Hf2ZrN (Cmmm), (021) surface
functional: r2SCAN
E$_{surf}$: 2.19 J m⁻²

HfIr (Cmcm, orthorhombic)
functional: r2SCAN
bulk elastic modulus: 215 GPa

Ca$_3$TeO$_6$ (R$\bar{3}$, rhombohedral)
functional: HSE06
computed smallest valence-to-conduction band separation at the same k-point: 5.26 eV

Ga4SeS3 (P63/mmc)
functional: HSE06
computed bandgap energy: 2.45 eV

ZnInAl$_4$As$_5$Te (Pc, monoclinic)
functional: a search for surface states (r2SCAN)
computed band gap narrowing due to unoccupied surface states: 0.15 eV
computed extent of occupied surface states into the band gap: 0.00 eV
computed portion of the bandgap spanned by surface states: 0.16 eV

Na$_2$W$_2$O$_7$ (Cmce, orthorhombic)
functional: r2SCAN
bulk elastic modulus: 52 GPa

NaCaSbO4 (Pbcn)
functional: r2SCAN
mean atomic volume: 13.7 Å³/atom

Sc6N5F (C2/m)
functional: r2SCAN, for its lowest face
surface energy: 1.41 J m⁻²
work function Φ: 1.67 eV

ZrIn$_3$ (I4/mmm, tetragonal)
functional: r2SCAN
total magnetic moment per atom: 0.00 Bohr magnetons per atom

Sr$_4$NiGe$_3$Te$_4$O$_{24}$ (P312, trigonal)
functional: r2SCAN
bulk elastic modulus: 112 GPa

Mg$_5$InAl$_9$Te$_{20}$ (P1, triclinic)
functional: r2SCAN+rVV10
crystal density: 4.44 g/cm3
formation energy with respect to competing phases: 6 meV/atom
E$_{coh}$ per atom: 3.40 eV atom⁻¹

Ba2SrWO6 (C2/m)
functional: r2SCAN
crystal density: 6.73 g/cm3
formation energy with respect to competing phases: -37 meV/atom
E$_{coh}$ per atom: 6.07 eV atom⁻¹

SeO$_2$ (Ama2, orthorhombic)
functional: r2SCAN+rVV10
mean atomic volume: 13.9 Å³/atom
observed: SeO2 (P42/mbc): volume 14.65 Å³/atom (173 K, diffraction)

Na2Ca3Co8Ge8 (I4/mmm)
functional: r2SCAN+rVV10
bulk elastic modulus: 82 GPa

AlAs$_2$O$_6$ (P6$_3$, hexagonal)
functional: r2SCAN
shear modulus μ: 50 GPa
elastic modulus: 116 GPa

Zr$_6$PtSb$_2$ (P$\bar{6}$2m, hexagonal), neutral Pt vacancy ($\mathrm{V_{Pt}}$), Pt-rich
functional: r2SCAN
ΔE$_f$: 3.74 eV